DFT results

With r2SCAN meta-GGA, we obtain for W [Im-3m, No. 229] a volume of 16 Å³/atom. In the lab, it shows a volume of 15.85 Å³/atom (298 K, diffraction).